Computed values

Crystal; Symmetry; Functional; low-frequency dielectric constant; measured
MgIn2S4; Fd-3m; r2SCAN+rVV10; 11.2; -
CaCO3; R32; r2SCAN; 7.8; CaCO3 (calcite, R-3c): static permittivity 8 (300 K)
Na2Ni3S4; Fddd; r2SCAN; 17.3; -
orthorhombic LaInO3; Pnma; r2SCAN; 24.6; static permittivity 23.7 (orthorhombic perovskite, single crystal)
NaSnP; P3m1; r2SCAN+rVV10; 13.4; -
rubidium germanium bromide; Pna21; r2SCAN+rVV10; 9.2; -
NaBCl4; I-42m; r2SCAN; 7.6; -
NaLiZnCl4; Pna21; r2SCAN+rVV10; 4.5; -
orthoenstatite-type magnesium metagermanate; -; r2SCAN; 7.8; static permittivity 6.8 (polycrystal, microwave dielectric measurement)
Sr5Ag2O8; I4/mmm; r2SCAN; 13.5; -
RbNbWO6; P212121; r2SCAN; 7.6; -
NaLiTa2O4; R3m; r2SCAN; 12.4; -
LiSr3SbO6; R-3c; r2SCAN; 14.1; -
hexagonal delafossite YCuO2; -; HSE06; 9.7; -
B2SO6; I-42d; r2SCAN+rVV10; 7.3; -
BeCN2; I-4m2; HSE06; 6.4; -
BeSnF4; P21/m; r2SCAN; 10.1; -
KScOF2; P4/mmm; r2SCAN; 16.6; -
K2LiGaF6; Fm-3m; r2SCAN; 7.3; -
Ga2TeSe4; I4/m; r2SCAN+rVV10; 18.2; -
PbBrCl3; P21/m; r2SCAN+rVV10; 18.0; -
sodium aluminum molybdate; C2/c; r2SCAN; 7.7; -
CsAuSe; Cmcm; r2SCAN; 7.7; -
LiAgSn2Te3; R3m; r2SCAN+rVV10; 177.8; -